Relaxed structures from a DFT study of interstitial Ar in MoO3 (Pnma)

They can include metastable forms and reference structures, such as a clean host or a free molecule. Learned potentials proposed many of the starting structures, and made any amorphous part.

A periodic cell (ArMo64O192, charge +1, atomic moments summing to 0.9 μB), relaxed in r2SCAN+rVV10:
257
Lattice="0 0 -15.6142 13.7642 0 -7.8071 0 -14.7136 -7.8071" pbc="T T T"
Mo 12.358 -11.947 -27.641
O 10.7 -11.953 -27.462
O 8.118 -13.779 -27.361
O 12.862 -13.786 -27.333
O 12.854 -10.084 -27.327
Mo 8.432 -13.853 -25.653
O 10.068 -14.117 -25.555
Ar 10.32 -9.685 -25.592
O 7.15 -12.126 -25.466
O 12.562 -11.933 -25.452
O 9.059 -11.798 -25.358
O 12.566 -8.215 -25.43
O 5.432 -13.863 -25.346
Mo 12.398 -11.945 -23.715
Mo 12.429 -8.222 -23.688
Mo 12.33 -4.577 -23.729
O 8.067 -13.752 -23.556
O 10.671 -4.619 -23.58
O 10.745 -11.928 -23.5
O 8.057 -10.149 -23.544
O 8.06 -6.474 -23.503
O 12.886 -13.792 -23.423
O 12.914 -10.095 -23.429
O 10.779 -8.207 -23.428
O 12.924 -6.393 -23.392
O 12.847 -2.747 -23.427
O 3.105 -13.81 -23.297
O 5.372 -11.95 -23.346
Mo 1.447 -13.789 -23.113
Mo 8.277 -13.792 -21.808
Mo 8.281 -10.125 -21.783
Mo 8.293 -6.436 -21.777
O 9.929 -13.772 -21.639
O 9.935 -10.134 -21.64
O 9.947 -6.417 -21.612
O 9.947 -2.768 -21.622
O 12.589 -0.909 -21.563
O 5.915 -13.791 -21.503
O 7.726 -11.957 -21.506
O 12.596 -11.942 -21.542
O 5.917 -10.129 -21.48
O 7.764 -8.303 -21.491
O 12.645 -8.263 -21.53
O 5.945 -6.455 -21.48
O 7.765 -4.603 -21.476
O 12.531 -4.579 -21.548
O 1.239 -13.788 -21.387
O 1.221 -10.098 -21.382
O 3.699 -11.961 -21.257
O 3.744 -8.263 -21.308
Mo 5.361 -11.961 -21.154
Mo 5.401 -8.285 -21.157
Mo 12.335 -11.947 -19.823
Mo 12.338 -8.268 -19.819
Mo 12.313 -4.589 -19.822
Mo 12.332 -0.92 -19.841
O 10.675 -11.949 -19.685
O 10.674 -8.285 -19.721
O 10.672 -0.95 -19.742
O 8.082 -13.792 -19.625
O 8.081 -10.139 -19.637
O 8.082 -6.462 -19.605
O 10.656 -4.585 -19.648
O 8.057 -2.751 -19.601
O 12.858 -13.787 -19.516
O 0.921 -11.943 -19.514
O 12.869 -10.108 -19.511
O 0.95 -8.26 -19.503
O 12.851 -6.422 -19.514
O 12.854 -2.75 -19.516
O 3.11 -13.804 -19.36
O 5.638 -11.969 -19.439
O 3.124 -10.11 -19.365
O 5.641 -8.294 -19.436
O 3.141 -6.415 -19.373
O 5.634 -4.629 -19.441
Mo 1.452 -13.793 -19.205
Mo 1.467 -10.108 -19.208
Mo 1.484 -6.412 -19.204
Mo 8.303 -13.808 -17.896
Mo 8.305 -10.132 -17.906
Mo 8.311 -6.454 -17.878
Mo 8.265 -2.752 -17.875
O 9.958 -13.796 -17.72
O 12.545 -11.948 -17.653
O 9.96 -10.119 -17.738
O 12.529 -8.266 -17.662
O 9.966 -6.466 -17.711
O 12.541 -4.583 -17.65
O 9.92 -2.695 -17.703
O 12.512 -0.916 -17.65
O 5.955 -13.8 -17.57
O 7.775 -11.962 -17.584
O 5.953 -10.13 -17.57
O 7.778 -8.3 -17.581
O 5.954 -6.462 -17.566
O 7.793 -4.61 -17.574
O 5.955 -2.807 -17.58
O 7.694 -0.887 -17.571
O 1.224 -13.785 -17.482
O 1.241 -10.107 -17.484
O 1.266 -6.408 -17.479
O 1.25 -2.76 -17.481
O 3.76 -11.963 -17.427
O 3.762 -8.279 -17.422
O 3.759 -4.6 -17.419
O 3.619 -1.176 -17.376
Mo 5.416 -11.964 -17.258
Mo 5.418 -8.295 -17.255
Mo 5.413 -4.633 -17.253
Mo 5.27 -1.02 -17.257
Mo 12.324 -11.943 -15.927
Mo 12.335 -8.27 -15.932
Mo 12.317 -4.592 -15.926
Mo 12.338 -0.921 -15.919
O 10.668 -11.935 -15.759
O 10.658 -4.587 -15.769
O 8.067 -13.785 -15.695
O 8.094 -10.14 -15.714
O 10.682 -8.295 -15.724
O 8.058 -6.471 -15.699
O 8.065 -2.76 -15.695
O 10.687 -0.928 -15.695
O 12.857 -13.781 -15.614
O 0.945 -11.952 -15.606
O 12.866 -10.107 -15.629
O 0.957 -8.25 -15.611
O 12.852 -6.427 -15.628
O 0.936 -4.577 -15.605
O 12.862 -2.757 -15.615
O 0.922 -0.912 -15.619
O 3.116 -13.828 -15.492
O 5.636 -11.967 -15.534
O 3.131 -10.101 -15.483
O 5.64 -8.303 -15.527
O 3.148 -6.409 -15.465
O 5.64 -4.62 -15.527
O 5.573 -0.983 -15.542
O 3.116 -2.79 -15.404
Mo 1.461 -13.804 -15.306
Mo 1.474 -10.105 -15.309
Mo 1.49 -6.405 -15.299
Mo 1.458 -2.747 -15.29
Mo 8.278 -13.786 -13.97
Mo 8.246 -10.134 -13.992
Mo 8.283 -6.451 -13.974
Mo 8.293 -2.769 -13.97
O 9.934 -13.755 -13.804
O 12.56 -11.935 -13.753
O 12.689 -8.259 -13.794
O 9.937 -6.419 -13.827
O 9.948 -2.773 -13.803
O 9.893 -10.143 -13.738
O 5.932 -6.452 -13.655
O 7.764 -4.612 -13.666
O 12.535 -4.589 -13.745
O 7.763 -0.907 -13.698
O 12.567 -0.912 -13.735
O 1.245 -13.799 -13.581
O 5.913 -13.8 -13.626
O 3.685 -11.976 -13.628
O 7.71 -11.958 -13.633
O 1.243 -10.098 -13.588
O 5.914 -10.133 -13.639
O 7.748 -8.307 -13.648
O 1.26 -6.415 -13.576
O 5.94 -2.766 -13.649
O 1.2 -2.739 -13.569
O 3.733 -8.259 -13.537
O 3.753 -4.603 -13.5
O 3.738 -0.922 -13.503
Mo 5.328 -11.97 -13.362
Mo 5.385 -8.28 -13.356
Mo 5.395 -0.921 -13.36
Mo 5.409 -4.603 -13.348
Mo 12.422 -8.227 -12.083
O 10.76 -8.126 -12.023
Mo 12.331 -4.582 -12.018
Mo 12.319 -0.91 -12.016
O 10.659 -0.908 -11.872
O 8.052 -6.487 -11.79
O 10.676 -4.631 -11.831
O 8.081 -2.765 -11.796
O 0.927 -11.948 -11.71
O 7.987 -10.187 -11.691
O 0.919 -8.26 -11.701
O 12.926 -6.41 -11.722
O 0.911 -4.589 -11.709
O 12.849 -2.753 -11.703
O 0.918 -0.912 -11.698
O 3.103 -13.825 -11.559
O 5.382 -11.955 -11.627
O 3.102 -10.084 -11.604
O 5.589 -8.292 -11.623
O 3.112 -6.42 -11.553
O 5.643 -4.61 -11.622
O 3.105 -2.758 -11.567
O 5.64 -0.913 -11.638
Mo 1.444 -13.793 -11.399
Mo 1.448 -10.104 -11.404
Mo 1.453 -6.424 -11.398
Mo 1.448 -2.755 -11.399
Mo 8.254 -6.513 -10.062
Mo 8.307 -2.787 -10.07
Mo 7.834 -10.335 -9.998
O 9.909 -6.572 -9.894
O 9.963 -2.773 -9.905
O 5.875 -10.163 -9.769
O 7.669 -8.362 -9.77
O 5.91 -6.44 -9.755
O 7.785 -4.638 -9.775
O 12.564 -4.601 -9.839
O 5.959 -2.759 -9.763
O 7.783 -0.93 -9.771
O 12.531 -0.908 -9.839
O 1.21 -13.789 -9.676
O 1.236 -10.094 -9.678
O 1.222 -6.418 -9.674
O 1.225 -2.756 -9.673
O 3.431 -11.848 -9.638
O 3.705 -8.275 -9.626
O 3.751 -4.57 -9.612
O 3.769 -0.931 -9.62
Mo 5.36 -8.235 -9.457
Mo 5.406 -4.574 -9.455
Mo 5.078 -12.075 -9.436
Mo 5.424 -0.917 -9.447
Mo 12.317 -0.905 -8.112
O 8.069 -2.762 -7.893
O 10.661 -0.904 -7.936
O 0.929 -11.943 -7.803
O 0.927 -8.264 -7.824
O 0.916 -4.595 -7.801
O 0.913 -0.921 -7.812
O 5.594 -8.297 -7.739
O 3.118 -6.428 -7.678
O 5.643 -4.599 -7.732
O 3.109 -2.76 -7.662
O 5.641 -0.919 -7.721
O 3.111 -10.077 -7.634
Mo 1.453 -10.102 -7.493
Mo 1.461 -6.43 -7.502
Mo 1.45 -2.76 -7.498
Mo 8.292 -2.755 -6.167
O 5.935 -2.765 -5.852
O 1.254 -6.432 -5.775
O 1.22 -2.749 -5.774
O 7.764 -0.912 -5.844
O 3.756 -4.611 -5.723
O 3.74 -0.934 -5.727
Mo 5.411 -4.609 -5.551
Mo 5.391 -0.932 -5.533
O 0.932 -4.585 -3.91
O 0.913 -0.916 -3.896
O 3.109 -2.776 -3.794
O 5.579 -0.955 -3.799
Mo 1.456 -2.752 -3.595

A periodic cell (ArMo32O96), relaxed in r2SCAN+rVV10 with forces of up to 0.18 eV/Å left:
129
Lattice="0 7.3568 -7.8071 0 -7.3568 -7.8071 -13.7642 0 0" pbc="T T T"
Mo -5.528 0.923 -13.961
O -3.87 0.943 -13.814
O -6.051 -0.94 -13.665
O -1.041 -0.87 -13.727
O -7.883 0.905 -13.643
O -12.43 0.985 -13.592
O -10.07 -0.905 -13.535
Mo -8.415 -0.927 -13.351
Mo -1.361 2.826 -12.054
Mo -1.364 -0.861 -12.022
O -3.019 2.774 -11.98
O -3.026 -0.877 -11.924
O -5.757 -2.789 -11.799
O -5.771 0.865 -11.788
O -0.833 -2.707 -11.701
O -12.773 -0.861 -11.709
O -0.841 0.989 -11.733
O -12.78 2.824 -11.722
O -10.565 -2.705 -11.594
O -8.213 -0.969 -11.625
O -10.589 0.934 -11.575
O -8.288 2.74 -11.637
Mo -12.219 -2.699 -11.418
Mo -12.246 0.973 -11.42
Mo -5.548 -2.82 -10.07
Mo -5.599 0.814 -10.054
Mo -5.661 4.311 -10.015
O -1.133 -4.582 -9.859
O -3.89 -2.791 -9.901
O -1.178 -0.851 -9.878
O -1.213 2.847 -9.867
O -4.257 3.408 -9.866
O -6.121 -4.616 -9.764
O -7.903 -2.798 -9.762
O -6.129 -0.98 -9.75
O -8.088 0.837 -9.766
O -3.948 0.802 -9.847
O -6.441 2.569 -9.784
O -12.44 -2.717 -9.695
O -12.481 0.995 -9.699
O -10.193 2.806 -9.666
O -7.883 4.527 -9.731
O -12.448 4.661 -9.695
O -10.077 -4.598 -9.624
O -10.159 -1.009 -9.602
Mo -8.418 -4.624 -9.447
Mo -8.502 -0.985 -9.442
Mo -8.539 2.688 -9.437
Mo -1.329 -4.538 -8.127
Mo -1.314 -0.864 -8.142
Mo -1.314 2.826 -8.123
Mo -1.229 6.532 -8.098
O -5.781 -6.449 -7.87
O -2.979 -4.544 -7.926
O -5.726 -2.788 -7.873
O -0.78 -2.706 -7.872
O -12.703 -0.868 -7.881
O -2.953 -0.901 -7.86
O -5.859 0.891 -7.899
O -0.793 0.979 -7.85
O -5.699 4.581 -7.912
O -0.742 -6.348 -7.78
O -12.713 -4.54 -7.829
O -12.744 2.811 -7.826
O -2.949 2.84 -7.838
O -0.764 4.662 -7.839
O -12.723 6.5 -7.812
O -2.875 6.543 -7.817
O -10.53 -6.418 -7.676
O -8.183 -4.624 -7.726
O -10.541 -2.744 -7.658
O -8.23 -0.97 -7.723
O -10.547 0.954 -7.713
O -8.312 2.716 -7.717
O -10.558 4.629 -7.67
O -8.168 6.418 -7.718
Mo -12.186 -6.373 -7.506
Mo -12.198 -2.708 -7.518
Mo -12.202 0.963 -7.529
Mo -12.215 4.642 -7.509
Mo -5.557 0.931 -6.182
Mo -5.519 4.601 -6.159
Mo -5.533 -2.763 -6.146
O -0.8 -0.878 -6.06
O -3.902 1.023 -6.118
O -1.066 -4.505 -5.961
O -3.867 4.611 -5.968
O -3.879 -2.734 -5.937
O -6.048 -0.926 -5.854
O -6.086 2.771 -5.884
O -1.061 2.827 -5.943
O -7.884 4.587 -5.87
O -10.083 -4.59 -5.766
O -6.065 -4.606 -5.833
O -7.869 -2.773 -5.845
O -12.446 -2.697 -5.796
O -7.899 0.914 -5.848
O -12.402 0.968 -5.805
O -12.454 4.657 -5.788
O -10.068 -0.915 -5.7
O -10.091 2.787 -5.688
Mo -8.43 -4.605 -5.554
Mo -8.409 -0.926 -5.545
Mo -8.431 2.761 -5.542
O -2.827 -0.571 -4.515
Mo -1.188 -0.804 -4.378
Mo -1.328 2.822 -4.226
O -2.985 2.742 -4.091
O -5.739 0.906 -4.014
O -0.694 0.999 -3.952
O -5.791 -2.825 -3.931
O -0.873 -2.659 -3.937
O -12.703 -0.861 -3.913
O -12.714 2.821 -3.918
O -10.562 -2.742 -3.782
O -8.169 -0.95 -3.827
O -10.525 0.956 -3.774
O -8.186 2.747 -3.824
Mo -12.214 -2.715 -3.61
Mo -12.181 0.987 -3.601
Ar -3.513 -1.606 -2.39
Mo -5.599 0.868 -2.272
O -6.099 -0.951 -1.964
O -1.088 -0.781 -2.03
O -7.879 0.897 -1.957
O -3.956 1.049 -2.038
O -12.409 0.98 -1.879
O -10.019 -0.944 -1.834
Mo -8.362 -0.96 -1.636

A periodic cell (ArMo32O96), relaxed in r2SCAN+rVV10 with forces of up to 0.14 eV/Å left:
129
Lattice="0 7.3568 -7.8071 0 -7.3568 -7.8071 -13.7642 0 0" pbc="T T T"
Mo -5.664 0.917 -14.041
O -8.068 0.919 -13.824
O -6.181 -0.922 -13.743
O -1.078 -0.907 -13.694
O -4.037 0.915 -13.686
O -10.16 -0.955 -13.58
O -12.438 0.934 -13.544
Mo -8.503 -0.925 -13.415
Mo -1.319 -0.939 -11.969
O -6.421 0.926 -12.016
Mo -1.336 2.779 -11.961
O -5.796 -2.772 -11.837
O -2.967 -1.076 -11.84
O -2.988 2.862 -11.807
O -12.76 -0.91 -11.66
O -8.296 -0.929 -11.691
O -12.772 2.763 -11.66
O -8.288 2.765 -11.691
O -10.554 -2.756 -11.555
O -0.765 -2.765 -11.65
O -0.872 0.924 -11.636
O -10.582 0.927 -11.538
Mo -12.21 -2.757 -11.365
Mo -12.238 0.927 -11.361
O -4.211 0.838 -10.953
Mo -5.776 0.899 -10.423
Mo -5.551 -2.768 -10.116
Mo -5.535 4.586 -10.118
O -3.895 -2.741 -9.95
O -3.878 4.579 -9.955
O -6.131 -0.909 -9.877
O -6.088 2.72 -9.877
O -6.05 -4.604 -9.803
O -1.122 -4.585 -9.79
O -7.902 -2.764 -9.811
O -1.146 -0.937 -9.755
O -8.005 0.914 -9.797
O -7.885 4.588 -9.812
O -10.075 -4.61 -9.66
O -1.133 2.812 -9.746
O -12.418 -2.75 -9.641
O -10.126 -0.956 -9.619
O -12.468 0.929 -9.638
O -10.118 2.797 -9.619
O -12.413 4.608 -9.642
Mo -8.418 -4.606 -9.499
Mo -8.467 -0.941 -9.483
Mo -8.46 2.769 -9.485
Ar -3.262 1.027 -8.762
Mo -1.326 -4.594 -8.059
Mo -1.313 6.457 -8.059
O -5.729 -6.447 -7.971
Mo -1.244 -0.966 -8.013
O -5.808 0.9 -7.971
Mo -1.225 2.853 -8.004
O -5.743 4.566 -7.95
O -2.982 -4.57 -7.892
O -5.754 -2.729 -7.947
O -2.967 6.418 -7.881
O -0.798 -6.426 -7.761
O -12.709 -4.603 -7.779
O -8.207 -4.565 -7.777
O -0.68 -2.797 -7.753
O -12.733 -0.923 -7.76
O -8.209 -0.931 -7.766
O -12.726 2.785 -7.757
O -8.201 2.76 -7.768
O -0.631 4.672 -7.753
O -8.201 6.397 -7.779
O -12.685 6.469 -7.776
O -10.533 -2.749 -7.661
O -2.849 -1.294 -7.703
O -10.576 0.926 -7.667
O -0.758 0.931 -7.705
O -2.802 3.285 -7.676
O -10.515 4.593 -7.667
O -10.52 -6.42 -7.64
Mo -12.175 -6.422 -7.459
Mo -12.189 -2.769 -7.461
Mo -12.23 0.929 -7.451
Mo -12.171 4.631 -7.459
Mo -5.584 0.916 -6.254
Mo -5.578 -2.771 -6.211
Mo -5.591 4.609 -6.211
O -3.92 0.934 -6.09
O -3.937 -2.867 -5.981
O -3.954 4.717 -5.962
O -6.171 -4.6 -5.943
O -1.111 -4.594 -5.881
O -7.927 -2.752 -5.896
O -6.077 -0.931 -5.904
O -1.009 -0.917 -5.851
O -7.889 0.915 -5.904
O -6.087 2.762 -5.917
O -7.933 4.589 -5.895
O -10.157 -4.55 -5.766
O -0.996 2.769 -5.848
O -12.415 -2.761 -5.739
O -10.086 -0.9 -5.723
O -12.421 0.927 -5.725
O -10.085 2.738 -5.726
O -12.394 4.617 -5.737
Mo -8.5 -4.59 -5.607
Mo -8.426 -0.919 -5.58
Mo -8.426 2.753 -5.581
O -3 -0.921 -4.069
Mo -1.336 -0.914 -4.146
O -2.991 2.775 -4.068
Mo -1.327 2.759 -4.143
O -5.781 -2.769 -4.032
O -5.738 0.92 -4.037
O -12.734 -0.911 -3.851
O -8.173 -0.913 -3.86
O -8.176 2.742 -3.861
O -10.562 -2.756 -3.754
O -0.788 -2.746 -3.845
O -0.811 0.924 -3.825
O -12.725 2.761 -3.848
O -10.549 0.917 -3.732
Mo -12.217 -2.751 -3.559
Mo -12.204 0.923 -3.55
Mo -5.504 0.911 -2.318
O -3.846 0.918 -2.146
O -6.043 -0.93 -2.007
O -1.122 -0.916 -1.984
O -7.87 0.913 -1.978
O -10.066 -0.915 -1.855
O -12.428 0.927 -1.825
Mo -8.409 -0.925 -1.694

A periodic cell (ArMo32O96), relaxed in r2SCAN+rVV10 with forces of up to 0.19 eV/Å left:
129
Lattice="0 7.3568 -7.8071 0 -7.3568 -7.8071 -13.7642 0 0" pbc="T T T"
Ar -10.146 0.011 -14.706
Mo -5.337 0.877 -13.956
O -1.291 -0.859 -13.774
O -3.682 0.92 -13.794
O -12.631 1.058 -13.672
O -5.788 -0.981 -13.647
O -7.719 0.82 -13.575
Mo -8.044 -1.1 -13.176
O -9.599 -1.63 -12.934
Mo -1.524 -0.88 -12.048
Mo -1.531 2.786 -12.033
O -3.18 -0.866 -11.874
O -5.464 -2.797 -11.761
O -12.925 -0.888 -11.754
O -5.546 0.893 -11.767
O -0.958 0.961 -11.751
O -3.181 2.759 -11.809
O -1.052 -2.721 -11.746
O -10.734 0.878 -11.661
O -12.909 2.794 -11.736
O -8.002 2.694 -11.592
O -7.604 -0.934 -11.518
Mo -12.39 0.939 -11.455
O -10.843 -2.926 -11.379
Mo -12.488 -2.763 -11.385
Mo -5.318 4.555 -10.065
Mo -5.285 -2.779 -10.038
Mo -5.307 0.904 -10.046
O -1.459 -4.541 -9.871
O -1.325 -0.823 -9.87
O -3.65 0.961 -9.905
O -1.255 2.81 -9.854
O -3.66 4.576 -9.923
O -3.629 -2.756 -9.839
O -7.676 4.542 -9.768
O -9.76 -4.576 -9.744
O -5.818 -4.637 -9.744
O -7.601 -2.792 -9.728
O -12.833 -2.697 -9.68
O -9.795 -0.967 -9.725
O -5.786 -0.944 -9.691
O -7.663 0.887 -9.7
O -12.581 0.963 -9.725
O -5.857 2.727 -9.73
O -12.614 4.654 -9.704
O -9.88 2.725 -9.596
Mo -8.135 -4.632 -9.439
Mo -8.157 -0.958 -9.423
Mo -8.222 2.724 -9.429
Mo -1.676 -4.492 -8.151
Mo -1.596 -0.815 -8.151
O -11.222 -5.522 -8.064
Mo -1.496 2.817 -8.134
Mo -1.531 6.472 -8.138
O -3.252 -0.781 -7.996
O -3.155 2.79 -7.971
O -3.185 6.424 -7.965
O -5.567 -6.495 -7.871
O -3.327 -4.614 -7.914
O -5.583 -2.813 -7.867
O -5.545 0.88 -7.87
O -5.492 4.542 -7.884
O -1.066 -6.363 -7.849
O -13.328 -4.405 -7.804
O -10.863 -2.776 -7.764
O -1.212 -2.649 -7.833
O -12.984 -0.847 -7.829
O -0.972 0.993 -7.817
O -12.897 2.82 -7.824
O -0.957 4.656 -7.818
O -12.898 6.53 -7.834
O -8.038 -4.666 -7.695
O -8.039 -0.98 -7.689
O -10.732 0.924 -7.691
O -7.99 2.744 -7.7
O -10.735 4.642 -7.687
O -7.882 6.292 -7.695
Mo -12.665 -6.221 -7.611
Mo -12.507 -2.674 -7.529
Mo -12.389 0.987 -7.532
Mo -12.392 4.69 -7.517
Mo -5.257 4.53 -6.166
Mo -5.364 -2.808 -6.144
Mo -5.309 0.852 -6.149
O -1.402 -4.548 -5.953
O -3.707 -2.77 -5.98
O -1.341 -0.873 -5.97
O -3.653 0.849 -5.985
O -1.302 2.808 -5.962
O -3.598 4.585 -5.989
O -7.682 0.86 -5.854
O -5.904 -4.653 -5.846
O -7.717 -2.817 -5.817
O -12.652 -2.703 -5.793
O -5.891 -0.976 -5.84
O -12.609 0.975 -5.802
O -5.77 2.688 -5.844
O -7.464 4.486 -5.811
O -12.591 4.656 -5.785
O -9.881 -4.64 -5.678
O -9.902 -0.947 -5.688
O -9.822 2.765 -5.658
Mo -8.225 -4.681 -5.512
Mo -8.245 -0.984 -5.521
Mo -8.164 2.681 -5.527
Mo -1.543 -0.911 -4.244
Mo -1.572 2.777 -4.247
O -3.232 2.744 -4.1
O -5.579 -2.819 -3.977
O -3.196 -0.95 -4.046
O -12.956 -0.899 -3.96
O -5.552 0.859 -3.971
O -1.056 0.942 -3.954
O -0.99 -2.734 -3.929
O -13.028 2.78 -3.933
O -10.731 -2.728 -3.78
O -8.013 -0.955 -3.799
O -7.887 2.691 -3.814
O -10.796 0.936 -3.681
Mo -12.389 -2.733 -3.623
Mo -12.462 0.935 -3.646
Mo -5.32 0.879 -2.25
O -1.305 -0.893 -2.052
O -3.662 0.881 -2.085
O -12.86 0.944 -1.957
O -5.843 -0.972 -1.948
O -7.63 0.868 -1.906
O -9.817 -0.899 -1.735
Mo -8.154 -0.975 -1.604

A periodic cell (ArMo32O96, charge +2), relaxed in r2SCAN+rVV10 with forces of up to 0.62 eV/Å left:
129
Lattice="0 7.3568 -7.8071 0 -7.3568 -7.8071 -13.7642 0 0" pbc="T T T"
Mo -5.47 0.912 -13.967
O -1.138 -0.936 -13.783
O -3.82 0.875 -13.831
O -7.847 0.917 -13.68
O -6.01 -0.914 -13.628
O -12.452 0.92 -13.622
O -10.044 -0.932 -13.54
Mo -8.395 -0.919 -13.366
Mo -1.361 -0.935 -12.063
Mo -1.29 2.719 -12.117
O -2.951 2.595 -12.006
O -3.025 -0.932 -11.888
O -12.765 -0.933 -11.751
O -5.711 0.897 -11.772
O -0.778 0.892 -11.775
O -5.672 -2.762 -11.692
O -0.834 -2.764 -11.743
O -12.76 2.749 -11.75
O -10.571 -2.763 -11.602
O -8.161 -0.934 -11.64
O -10.572 0.891 -11.607
O -8.178 2.739 -11.629
Mo -12.231 -2.763 -11.437
Mo -12.233 0.899 -11.439
Ar -3.217 4.605 -10.28
Mo -5.474 0.907 -10.051
Mo -5.922 4.592 -9.974
O -1.157 -4.615 -9.89
O -1.158 -0.911 -9.891
O -3.825 0.989 -9.905
O -1.115 2.728 -9.898
O -7.814 -2.766 -9.773
Mo -5.402 -2.763 -9.826
O -3.752 -2.758 -9.828
O -7.903 0.866 -9.769
O -6.136 2.722 -9.77
O -7.872 4.592 -9.801
O -5.947 -4.583 -9.743
O -12.461 -2.764 -9.717
O -5.95 -0.948 -9.737
O -12.456 0.91 -9.719
O -12.484 4.593 -9.723
O -10.069 -4.548 -9.602
O -10.072 -0.984 -9.603
O -10.124 2.713 -9.639
Mo -8.418 -4.564 -9.459
Mo -8.421 -0.969 -9.459
Mo -8.475 2.652 -9.486
O -4.769 4.576 -8.468
Mo -1.356 -4.603 -8.164
Mo -1.354 -0.924 -8.165
Mo -1.314 2.738 -8.168
Mo -1.316 6.448 -8.167
O -3.016 -4.608 -7.96
O -3.013 -0.916 -7.958
O -2.971 2.71 -7.975
O -2.973 6.466 -7.974
O -5.723 -6.439 -7.889
O -0.801 -6.432 -7.851
O -12.761 -4.598 -7.858
O -5.658 -2.77 -7.851
O -0.836 -2.763 -7.874
O -12.758 -0.929 -7.861
O -5.728 0.911 -7.888
O -0.796 0.905 -7.853
O -0.815 4.593 -7.875
O -12.764 2.749 -7.84
O -8.206 2.747 -7.772
O -12.765 6.439 -7.842
O -8.204 6.433 -7.774
O -10.571 -6.426 -7.699
O -8.137 -4.573 -7.738
O -10.577 -2.765 -7.674
O -8.142 -0.962 -7.737
O -10.569 0.899 -7.702
O -10.585 4.594 -7.718
O -5.986 4.583 -7.72
Mo -12.233 -6.431 -7.535
Mo -12.238 -2.764 -7.534
Mo -12.231 0.905 -7.536
Mo -12.244 4.594 -7.536
Mo -5.472 0.914 -6.16
Mo -5.453 -2.767 -6.08
O -1.049 -4.61 -6.024
O -1.039 -0.915 -6.027
O -3.822 0.956 -6.027
O -1.137 2.766 -5.976
O -3.887 4.586 -5.984
O -3.804 -2.765 -5.913
O -7.85 0.905 -5.872
O -7.826 4.59 -5.852
O -5.972 -4.589 -5.811
O -12.473 -2.762 -5.812
O -7.806 -2.767 -5.821
O -5.972 -0.944 -5.816
O -12.448 0.91 -5.815
O -6.013 2.737 -5.812
O -12.458 4.595 -5.814
O -10.034 -4.588 -5.735
O -10.035 -0.945 -5.732
O -10.046 2.76 -5.733
Mo -5.518 4.59 -5.724
Mo -8.387 -4.605 -5.56
Mo -8.387 -0.929 -5.56
Mo -8.397 2.742 -5.559
Mo -1.286 -0.887 -4.314
Mo -1.36 2.763 -4.255
O -2.946 -0.754 -4.209
O -3.024 2.756 -4.078
O -0.855 -2.762 -3.993
O -5.71 0.918 -3.964
O -0.773 0.938 -3.967
O -5.647 -2.766 -3.869
O -12.759 -0.919 -3.941
O -12.762 2.763 -3.946
O -10.581 -2.763 -3.777
O -8.175 -0.916 -3.821
O -10.569 0.935 -3.799
O -8.163 2.759 -3.833
Mo -12.244 -2.763 -3.634
Mo -12.231 0.931 -3.632
Mo -5.47 0.922 -2.243
O -1.117 -0.895 -2.089
O -3.821 0.844 -2.097
O -6.123 -0.9 -1.955
O -7.898 0.958 -1.964
O -12.454 0.923 -1.911
O -10.124 -0.881 -1.829
Mo -8.475 -0.826 -1.679
